DFT results

Q: What does PBEsol give for HfCoB in P-62m?
A: The N(E) within ~0.2 eV of E_F is 0.354 states/eV per atom.

Q: What does PBEsol give for Sn2F3I in Cmcm?
A: The unit-cell parameter a is 4.268 Å, the unit cell dimension b is 13.52 Å, the c-axis lattice parameter is 9.039 Å, the ρ_calc is 5.364 g/cc, the average nearest-neighbour interatomic distance is 2.393 Å and the d_min(I–first shell) is 3.488 Å.
Experiment gives it a = 4.371, b = 13.502, c = 9.34 Å (diffraction, on the paper's own axes).

Q: What does r²SCAN+rVV10 give for cubic TiSnO3?
A: The V/N is 12 Å3/atom.

Q: What does PET-MAD-S 1.6 (machine-learned potential) give for TaNbCN in P3m1 (-1.2% biaxial strain in the (10-10) plane)?
A: The lowest zone-center optical phonon frequency (negative if imaginary) is 115.4 cm-1.

Task: estimate the PBEsol result for Ti2CoCu in P4mm.
Answer: magnetic moment 0.1 μB/atom

Q: What does PBEsol give for Pt2MoNb in Pm (+2% biaxial strain in the (001) plane)?
A: The calculated VBM–CBM gap is 0.0 eV.

Q: What does TPSS give for Mg2GeSiO6 in Cc (+1.2% uniaxial strain along [010])?
A: The m_e* is 0.44 m₀.

Q: What does PET-OMat-S+D3(BJ) (machine-learned potential) give for W2Se3Te in P-6m2 (P3m1 order with 15% unlike pairs)?
A: The incompressibility is 55 GPa.

Q: What does PET-OMAD-S (machine-learned potential) give for Li4RbCsBr6 in C2/m?
A: The E_f is -1.7 eV per atom.

Q: What does LDA give for ZrGeTe in P4/nmm?
A: The elastic constant C44 is 81.36 GPa.

Q: What does PBE give for AlGa2N2P in P3m1 (+0.75% biaxial strain in the (0001) plane)?
A: The N(E) within ~0.4 eV of E_F is 0.062 states/eV per atom, the ΔE vs. the undeformed cell is 1.240 meV atom⁻¹ and the direction-averaged in-plane stress σ_ip (positive for tension) is 1.876 GPa.

Q: What does r2SCAN give for Ni3Co in R-3m?
A: The N(E) within ~0.2 eV of E_F is 1.046 states/eV per atom, the mean carrier speed at the Fermi energy is 3.492 10⁵ m/s, the spin polarization near the Fermi level is -73.74 % and the maximum spin magnetic moment on a single atom is 1.893 μB.
Experimentally, Ni3Co (Fm-3m) has an ordered moment of 1.9 μB (for Co, neutron diffraction).

Q: What does PBE+U give for Mn4SiO7 in P63?
A: The maximum spin magnetic moment on a single atom is 4.600 μB.

Task: estimate the r2SCAN result for FeSr2O3F in P4/nmm (remark: doubtful).
Answer: N(E) within ~0.4 eV of E_F 0.121 states/eV per atom and spin polarization near the Fermi level -45.75 %

Q: What does PET-MAD-S 1.6+D3(BJ) (machine-learned potential) give for ZnCdF4 in Cmmm (at 12 GPa) (remark: without LO-TO splitting)?
A: The maximum zone-center phonon frequency (no LO-TO splitting) is 592 cm-1.

Q: What does r2SCAN give for lead(II) selenide in P63/mmc?
A: The lowest zone-center optical phonon frequency (negative if imaginary) is 27.79 cm-1.